We ran PBEsol on Fe₃CoPt₂Ni₂ (Pmmm) (-0.75% [100] uniaxial strain) and found that its V/N is 12 Å³ per atom.
We ran PET-MAD-S 1.6 (machine-learned potential) on Mg₂SnS₂Te (I4/mmm) and found that its lowest Γ-point phonon frequency excluding acoustic modes (imaginary reported as negative) is -138.4 cm-1.
When TaMo₃S₄Te₄ (Pm) is calculated with optPBE-vdW, the mean density of states in a window of roughly ±0.4 eV centred on EF is 0.308 states/eV per atom.
We ran vdW-DF-C09 on Pb3CdS4 (I4/mmm) and found that its mean density of states in a window of roughly ±0.4 eV centred on EF is 0.052 states/eV per atom.
We ran rVV10 on MnMoO4 (C2/c) (remark: not the ground state; without LO-TO splitting) and found that its highest optical phonon frequency at Γ is 810 cm-1. As measured, MnMoO4 (C2/m) has a highest zone-centre phonon of 944 cm⁻¹ (powder, Raman spectroscopy).
When Sc₄N₂Te₃ (Pnma) (+3% [100] uniaxial strain) is calculated with GW (G0W0 from PBE), the theoretical Eg is 1.9 eV.
We ran PBEsol on Li2PtIn (F-43m) and found that its bulk modulus K is 82 GPa.
We ran r2SCAN+rVV10 on W2Ru5Pt (Amm2) (remark: doubtful: the average over energy may be far from the value at the Fermi level itself, and can even change the other way) and found that its mean density of states in a window of roughly ±0.2 eV centred on EF is 0.611 states/eV per atom.